DFT results

According to WC, substitutional Br on the S site (site 1 of 6) in ordered ZnS₀.₇₅Se₀.₂₅ in Cm (1 in every 12 substituted) has a calculated maximum gap around the Fermi energy of 1.633 eV and a calculated energy separation between the highest filled and lowest empty states of 0.000 eV.

At the HSE06 level, a neutral Te vacancy (site 1 of 5) in Zn₆SeTe₅ in Pm (24-site supercell) shows a calculated maximum gap around the Fermi energy of 1.280 eV and a calculated energy separation between the highest filled and lowest empty states of 1.280 eV.

At the HSE06 level, substitutional Ti on the Si site in Zn₂SiO₄ in I-42d (1 in every 4 substituted) shows a calculated maximum gap around the Fermi energy of 4.780 eV and a calculated energy separation between the highest filled and lowest empty states of 4.780 eV. Measurements on undoped Zn2SiO4 (willemite, R-3) find a band gap of 5.4 eV.

At the r2SCAN level, substitutional Sn on the Si site in Rb₂SiS₃ in C2/m (1 in every 6 substituted) shows a calculated maximum gap around the Fermi energy of 2.909 eV and a calculated energy separation between the highest filled and lowest empty states of 2.909 eV.

According to r2SCAN, a neutral O vacancy (site 1 of 8) in HfSn₂GeO₈ in Cm (36-site supercell) has a calculated maximum gap around the Fermi energy of 2.367 eV and a calculated energy separation between the highest filled and lowest empty states of 2.367 eV.

At the HSE06 level, substitutional I on the S site (next to 2 Cu and 2 Zr) in a sheet of Cu₂ZrS₃ (1 in every 18 substituted) shows a calculated maximum gap around the Fermi energy of 1.154 eV and a calculated energy separation between the highest filled and lowest empty states of 0.000 eV.

At the r²SCAN+D3(BJ)-ATM level, substitutional Al on the Ge site in CdGePAs in C2 (1 in every 10 substituted) shows a calculated maximum gap around the Fermi energy of 0.846 eV and a calculated energy separation between the highest filled and lowest empty states of 0.000 eV.

According to RS-DDH, substitutional Ge on the Zn site in chalcopyrite ZnSiAs₂ (1 in every 10 substituted) has a calculated maximum gap around the Fermi energy of 0.779 eV and a calculated energy separation between the highest filled and lowest empty states of 0.472 eV. In experiments on undoped ZnSiAs2 (chalcopyrite, I-42d), the band gap is 1.7 eV (298 K).

According to PBEsol, substitutional P on the Se site (site 4 of 4) in ordered CdSe₀.₅Te₀.₅ in Cm (1 in every 8 substituted) has a calculated maximum gap around the Fermi energy of 0.426 eV and a calculated energy separation between the highest filled and lowest empty states of 0.000 eV.

According to r2SCAN, substitutional Sb on the Si site in Na₄MgSi₂Se₆ in C2 (1 in every 4 substituted) has a calculated maximum gap around the Fermi energy of 1.350 eV and a calculated energy separation between the highest filled and lowest empty states of 0.000 eV. When undoped Na4MgSi2Se6 (monoclinic, C2) is measured, the band gap is 2.85 eV.

According to HSEsol, Na₄GeO₄ in P-1 has a calculated maximum gap around the Fermi energy of 4.671 eV and a calculated energy separation between the highest filled and lowest empty states of 4.671 eV.

At the HSE06 level, P at a substitutional site in 3R graphite (C) (1 in every 50 substituted) shows a calculated maximum gap around the Fermi energy of 0.298 eV and a calculated energy separation between the highest filled and lowest empty states of 0.000 eV. As measured, undoped C (diamond) has a band gap of 5.47 eV (near room temperature).

At the r2SCAN level, substitutional Na on the Ga site in InGaZnO₄ in R3m (1 in every 4 substituted) shows a calculated maximum gap around the Fermi energy of 1.783 eV and a calculated energy separation between the highest filled and lowest empty states of 0.000 eV. Experiment gives undoped InGaZnO4 (R-3m) a band gap of 3.27 eV (powder, optical gap).

According to HSE06, GaAl₄As₂Sb₃ in Cm has a calculated maximum gap around the Fermi energy of 1.437 eV and a calculated energy separation between the highest filled and lowest empty states of 1.437 eV.

At the HSE06 level, substitutional Br on the S site in AgCuS in Cmcm (1 in every 8 substituted) shows a calculated maximum gap around the Fermi energy of 0.483 eV and a calculated energy separation between the highest filled and lowest empty states of 0.000 eV. In experiments on undoped AgCuS (room-temperature orthorhombic (beta), Cmc21), the band gap is 1.25 eV (powder, 300 K, diffuse reflectance).

According to RS-DDH, TlTaF₆ in R-3 has a calculated maximum gap around the Fermi energy of 8.298 eV and a calculated energy separation between the highest filled and lowest empty states of 8.298 eV.

According to HSE06, substitutional Mn on the Cd site in stannite Cu₂CdGeSe₄ (1 in every 4 substituted) has a calculated maximum gap around the Fermi energy of 0.867 eV, a calculated energy separation between the highest filled and lowest empty states of 0.867 eV, a M_tot per cell of 5 μB and a maximum atom-resolved spin moment of 4.538 μB. In experiments on undoped Cu2CdGeSe4 (I-42m), the band gap is 1.29 eV (300 K).

At the HSE06 level, monoclinic InNbO₄ shows a calculated maximum gap around the Fermi energy of 4.866 eV and a calculated energy separation between the highest filled and lowest empty states of 4.866 eV.

According to r2SCAN, CuMoO₄-III (remark: not the ground state) has a calculated maximum gap around the Fermi energy of 0.713 eV and a calculated energy separation between the highest filled and lowest empty states of 0.713 eV.

According to LDA, a neutral La vacancy in La₂SeF₂Cl₂ in R-3m (28-site supercell) (remark: doubtful: the cell, or its vacuum, may be too small for this result) has a calculated maximum gap around the Fermi energy of 1.547 eV and a calculated energy separation between the highest filled and lowest empty states of 0.158 eV.

According to MGGAC, Be₂Si₂P₃As in C2 has a calculated maximum gap around the Fermi energy of 1.796 eV and a calculated energy separation between the highest filled and lowest empty states of 1.796 eV.

According to LDA, neutral Al on the B site (site 2 of 2) in CaAlB₃O₇ in Cmme (48-site supercell) has a calculated maximum gap around the Fermi energy of 4.999 eV and a calculated energy separation between the highest filled and lowest empty states of 4.999 eV.

At the SG4 level, substitutional P on the Se site (site 1 of 4) in CdZn₅S₂Se₄ in P3m1 (1 in every 12 substituted) shows a calculated maximum gap around the Fermi energy of 1.016 eV and a calculated energy separation between the highest filled and lowest empty states of 0.000 eV.

At the PBE0 level, substitutional Fe on the Mn site in Cs₂MnSnTe₄ in P-1 (1 in every 4 substituted) shows a calculated maximum gap around the Fermi energy of 2.292 eV, a calculated energy separation between the highest filled and lowest empty states of 2.292 eV, a M_tot per cell of 19 μB and a maximum atom-resolved spin moment of 4.466 μB.